Simulation summary

crystal & space group & system & functional & result & expt. \\
\hline
BeNbB & I4_1md & - & r2SCAN & density 6.21 g/cm³; energy above competing phases -75 meV/atom; cohesive energy 6.19 eV/atom; states at Fermi level 0.06 per eV per atom & - \\
Cd2AgTlSe4 & I-42m & - & PBEsol & energy of formation -0.4 eV per atom & - \\
LuGaO3 & P63/mmc & - & HSE06 & calculated band gap 4.2 eV & - \\
brucite Mg(OH)2 & P-3m1 & - & r2SCAN+D3 & density 2.48 g/cm³; energy above competing phases -20 meV/atom & density 2.36 g/cm³ (hexagonal, 298 K) \\
Bi3Na7O10 & C2/m & - & r2SCAN+D3 & net moment 0.0 μB per atom & - \\
Na3Pt2AuPb3 & P-62m & no spin & r2SCAN & bulk modulus 51 GPa & - \\
palladous bromide (PdBr2) & Pnnm & - & r2SCAN+rVV10 & volume 26 Å³ per atom & PdBr2 (C2/c): volume 27.39 Å³/atom (diffraction) \\
Ir16Hf6Si7 & Fm-3m & - & r2SCAN & energy of formation -0.9 eV per atom & - \\
barium monoferrite (BaFe2O4) & Cmc2_1 & - & PBEsol+DMFT at 600 K & magnetic ions' share of the states at the poorer edge of that gap 39 % & - \\
Al3FeO6 & R-3c & - & r2SCAN+U & energy of formation -2.9 eV per atom & - \\
PdCa2Ge & Cmcm & - & r2SCAN & density 4.76 g/cm³; cohesive energy 3.79 eV/atom; states at Fermi level 0.192 per eV per atom & - \\
Co3ZnO4 & Pmn2_1 & - & r2SCAN & calculated least direct gap 0.42 eV & - \\
W2Ta2HfC5 & P6_3/mmc & - & r2SCAN & volume 11 Å³ per atom & - \\
TlTh3N & Pm-3m & - & r2SCAN & volume 25 Å³ per atom & - \\
Cd3Bi6Te2Cl8 & C2/m & - & r2SCAN+rVV10 & energy of formation -0.9 eV per atom & - \\
AlKS2 & I-42d & - & HSEsol & volume 25 Å³ per atom & - \\
Al(SO4)F & Pna21 & - & an optimally tuned hybrid & calculated band gap 11.4 eV & - \\
Sm2SrBaSe4S & Cmc2_1 & - & PBE & density 5.29 g/cm³; energy above competing phases 29 meV/atom & - \\
Ti2AgLaO6 & R32 & - & HSE06 & net moment 0.0 μB per atom & - \\
ferric fluoride (FeF3) & C2 & - & r2SCAN+U & calculated least direct gap 3.67 eV & - \\
Mn2Rb3CAs2 & I4/mmm & - & r2SCAN & calculated least direct gap 1.34 eV & - \\
AcSI & R-3m & start: r²SCAN & GW (G0W0@r2SCAN) & calculated band gap 4.8 eV & - \\
CsMnCl3 & P63/mmc & - & r2SCAN+U+rVV10 & calculated least direct gap 4.48 eV & - \\
Mn3CsO4 & P-62c & - & r2SCAN+U & energy of formation -1.8 eV per atom & - \\